Simulation summary

At the r2SCAN level, Mg2ZnAs2 (P3m1) shows a volume of 20 Å³/atom.
At the r2SCAN level, Rb2BeO2 (P21/c) shows a volume of 18 Å³/atom.
At the r2SCAN level, Nb3GaN (Cmcm) shows a volume of 15 Å³/atom.
According to r²SCAN+rVV10, hafnium silicon telluride (HfSiTe) (P4/nmm) has a volume of 22 Å³/atom. In experiments on it, the volume is 21.84 Å³/atom (diffraction).
According to r²SCAN+rVV10, K3HfBeP3 (Pmn21) (NM calculation) has a volume of 25 Å³/atom.
At the r2SCAN level, LaY2Al4 (Immm) shows a volume of 26 Å³/atom.
According to r2SCAN, CeIrSb (Pnma) has a volume of 22 Å³/atom.
According to r²SCAN+rVV10, CsRu2Sb2 (I4/mmm) has a volume of 27 Å³/atom.
According to r²SCAN+rVV10, CsLaRh4As4 (P4/mmm) has a volume of 21 Å³/atom.
At the r2SCAN level, SrSn3S4 (Cm) shows a volume of 26 Å³/atom.
According to r2SCAN, silver thiophosphate (Ag3PS4) (Pmn21) has a volume of 21 Å³/atom. Experimentally, it has a volume of 21.32 Å³/atom (diffraction).
According to HSE06+D3, Bi2Hg5Si4F36 (P-3) has a volume of 13 Å³/atom.